Q: What does HSE06+D3 give for perovskite potassium magnesium trifluoride (Pm3̄m)?
A: The average volume per atom is 12.4 Å³/atom.
In experiments on KMgF3 (Pm-3m), the volume is 12.70 Å³/atom (diffraction).

Q: What does HSE06 give for hydroxyl topaz (Al₂SiO₄(OH)₂) (Pnma)?
A: The average volume per atom is 8.1 Å³/atom.

Task: estimate the vdW-DF3-opt2 result for vacancy-ordered double perovskite Rb2TeBr6 (Fm-3m).
Answer: average volume per atom 33.8 Å³/atom

Q: What does revPBE+D3 give for skutterudite EuOs₄Sb₁₂?
A: The average volume per atom is 23.5 Å³/atom.

Task: estimate the r²SCAN+D3 result for trititanic acid (C2/m).
Answer: average volume per atom 11.4 Å³/atom
In the lab, Ti3O5(OH)2 (C2/m) shows a volume of 11.31 Å³/atom (300 K, diffraction).

Q: What does HSEsol give for wolframite indium orthoniobate?
A: The average volume per atom is 11.8 Å³/atom.
As measured, InNbO4 (P2/c) has a volume of 11.96 Å³/atom (diffraction).

Q: What does optB88-vdW give for Mg₂Cu (Fddd)?
A: The average volume per atom is 18.0 Å³/atom.
Experimentally, Mg2Cu (Fddd) has a volume of 18.22 Å³/atom (diffraction).

Task: estimate the vdW-DF-cx result for rhombohedral bismuth iodide.
Answer: average volume per atom 42.2 Å³/atom
Experiment gives BiI3 (R-3) a volume of 42.23 Å³/atom (diffraction).

Task: estimate the revPBE result for C15 LuIr₂.
Answer: average volume per atom 17.9 Å³/atom
In the lab, it shows a volume of 17.25 Å³/atom (diffraction).

Task: estimate the r2SCAN result for magnesium tetraboride (Pnma).
Answer: average volume per atom 8.9 Å³/atom
As measured, MgB4 (Pnma) has a volume of 9.04 Å³/atom (diffraction).

Task: estimate the HSE06+D3 result for dipotassium sulfide (Fm3̄m).
Answer: average volume per atom 31.6 Å³/atom
In experiments on K2S (Fm-3m), the volume is 33.65 Å³/atom (diffraction).

Q: What does BEEF-vdW give for half-Heusler LiCdP?
A: The average volume per atom is 19.4 Å³/atom.

Task: estimate the HSE06+D3 result for monoclinic double perovskite strontium yttrium niobate.
Answer: average volume per atom 13.6 Å³/atom
In the lab, Sr2YNbO6 (P21/c) shows a volume of 14.05 Å³/atom (293 K, diffraction).

Q: What does optB86b-vdW give for xenotime YPO4 (I41/amd)?
A: The average volume per atom is 12.0 Å³/atom.
In the lab, it shows a volume of 11.87 Å³/atom (diffraction).

Task: estimate the PET-MAD (a learned potential that was trained on r²SCAN), at its own relaxed structure and not DFT's result for ThRh₃ (Pm3̄m).
Answer: average volume per atom 17.3 Å³/atom
As measured, it has a volume of 18.17 Å³/atom (diffraction).

Q: What does revTPSS give for TbMnO3 (Pnma)?
A: The average volume per atom is 11.3 Å³/atom.
Measurements on it find a volume of 11.49 Å³/atom (diffraction).